First-principles data

With SevenNet-l3i5 (machine-learned potential), we obtain for BaSc4Si3 in P4/mmm, no. 123 a bulk modulus B of 64 GPa. With GGA-PBE, we obtain for fcc palladium a bulk modulus B of 168 GPa. Experimentally, it has a bulk modulus of 180.8 GPa (fcc). With GGA-PBEsol, we obtain for antiperovskite CSc3Tl a bulk modulus B of 106 GPa. With SevenNet-0 (machine-learned potential), we obtain for CoFeMnNi5 in Pmmm, no. 47 a bulk modulus B of 153 GPa. With MACE-MPA-0 (machine-learned potential), we obtain for CoO4Pt2Zn in P2/m, no. 10 a bulk modulus B of 142 GPa. Calculations on Co3Fe2Pt3 in P4mm, no. 99 with EAM (force field) yield a bulk modulus B of 195 GPa. Calculations on AlAs5Ga5P in Pm, no. 6 with GFN1-xTB (tight binding) yield a bulk modulus B of 57 GPa. Calculations on Li2NbO6Ta in R-3, no. 148 with GGA-PBE yield a bulk modulus B of 142 GPa. With GGA-PBEsol, we obtain for ScF3 in Pm-3m a bulk modulus B of 97 GPa. In experiments on it, the bulk modulus is 61 GPa (290 K, neutron powder diffraction). Calculations on titanium disulfide in P-3m1, no. 164 (lattice fixed to that of SnS2) with PBE+D3(BJ) yield a bulk modulus B of 10 GPa. In experiments on TiS2 (P-3m1), the bulk modulus is 45.9 GPa (by x-ray diffraction under pressure). With GGA-PBE, we obtain for barium zirconate in Pm-3m, no. 221 (lattice fixed to that of BaMoO3) a bulk modulus B of 245 GPa. With MACE-MPA-0 (machine-learned potential), we obtain for CdO6Sn2Zn in R3, no. 146 a bulk modulus B of 129 GPa.